PET-OMat-S (machine-learned potential) predicts that ordered AlP0.6As0.4 (space group R3m) (biaxial ε∥ = -2.4%, (0001) plane) has a mean lattice thermal conductivity at 300 K of 42.72 W/(m K), a lattice thermal conductivity across the c axis at 300 K of 49.53 W/(m K) and a mean lattice thermal conductivity at 300 K with a single isotope of each element of 42.72 W/(m K).
r2SCAN predicts that ZnO (space group F-43m) has a mean lattice thermal conductivity at 300 K of 55.36 W/(m K) and a mean lattice thermal conductivity at 300 K with a single isotope of each element of 62.14 W/(m K). When ZnO (wurtzite, P63mc) is measured, the thermal conductivity is 60 W/(m K) (300 K).
r2SCAN gives ordered Mg0.5Cd0.5As2 (space group F222) (superlattice with 1/1 periodicity) a mean lattice thermal conductivity at 300 K of 4.882 W/(m K) and a mean lattice thermal conductivity at 300 K with a single isotope of each element of 4.927 W/(m K).
PET-OMat-S (machine-learned potential) predicts that ordered In0.75Ga0.25P (space group P-4m2) has a mean lattice thermal conductivity at 300 K of 38.07 W/(m K), a lattice thermal conductivity across the c axis at 300 K of 40.18 W/(m K), a lattice thermal conductivity along the c axis at 300 K of 33.86 W/(m K) and a mean lattice thermal conductivity at 300 K with a single isotope of each element of 38.66 W/(m K).
PET-MAD-S 1.6 (machine-learned potential) predicts that LaSF (space group R-3m) has a mean lattice thermal conductivity at 300 K of 3.326 W/(m K), a lattice thermal conductivity across the c axis at 300 K of 3.485 W/(m K), a lattice thermal conductivity along the c axis at 300 K of 3.008 W/(m K) and a mean lattice thermal conductivity at 300 K with a single isotope of each element of 3.329 W/(m K).
PET-OMat-S+D3(BJ) (machine-learned potential) predicts that LiF (lithium fluoride) (space group P63/mmc) has a mean lattice thermal conductivity at 300 K of 20.27 W/(m K), a lattice thermal conductivity across the c axis at 300 K of 14.91 W/(m K), a lattice thermal conductivity along the c axis at 300 K of 30.98 W/(m K) and a mean lattice thermal conductivity at 300 K with a single isotope of each element of 20.38 W/(m K). As measured, LiF (Fm-3m) has a thermal conductivity of 17.6 W/(m K) (300 K) and a thermal conductivity of 14.2 W/(m K) (295 K, experimental value quoted from Sirdeshmukh's Alkali Halides handbook).
r2SCAN gives BeZnS2 (space group Pmc21) a mean lattice thermal conductivity at 300 K of 22.26 W/(m K) and a mean lattice thermal conductivity at 300 K with a single isotope of each element of 23.61 W/(m K).
PET-OMat-S (machine-learned potential) predicts that ordered Mg0.25Zn0.75O (space group R-3m) (under 4 GPa) has a mean lattice thermal conductivity at 300 K of 5.255 W/(m K), a lattice thermal conductivity across the c axis at 300 K of 5.930 W/(m K), a lattice thermal conductivity along the c axis at 300 K of 3.904 W/(m K) and a mean lattice thermal conductivity at 300 K with a single isotope of each element of 5.324 W/(m K).
PET-OMAD-S (machine-learned potential) gives SrMg2As2 (space group P-3m1) (+4.5% uniaxial strain along [0001]) a mean lattice thermal conductivity at 300 K of 4.824 W/(m K), a lattice thermal conductivity across the c axis at 300 K of 4.926 W/(m K), a lattice thermal conductivity along the c axis at 300 K of 4.622 W/(m K) and a mean lattice thermal conductivity at 300 K with a single isotope of each element of 4.869 W/(m K).
PET-OMAD-S+D3(BJ) (machine-learned potential) predicts that BiTeCl (bismuth telluride chloride) (space group P63mc) has a mean lattice thermal conductivity at 300 K of 2.337 W/(m K), a lattice thermal conductivity across the c axis at 300 K of 2.969 W/(m K), a lattice thermal conductivity along the c axis at 300 K of 1.073 W/(m K) and a mean lattice thermal conductivity at 300 K with a single isotope of each element of 2.349 W/(m K).
r2SCAN gives ordered Zn0.25Hg0.75Se (space group P-43m) a mean lattice thermal conductivity at 300 K of 0.779 W/(m K) and a mean lattice thermal conductivity at 300 K with a single isotope of each element of 0.779 W/(m K).
PET-OMat-S (machine-learned potential) gives wurtzite beryllium selenide (space group P63mc) (under +1.5% shear between [1-100] and [11-20]) a mean lattice thermal conductivity at 300 K of 82.28 W/(m K), a lattice thermal conductivity across the c axis at 300 K of 83.30 W/(m K), a lattice thermal conductivity along the c axis at 300 K of 80.23 W/(m K) and a mean lattice thermal conductivity at 300 K with a single isotope of each element of 190.4 W/(m K).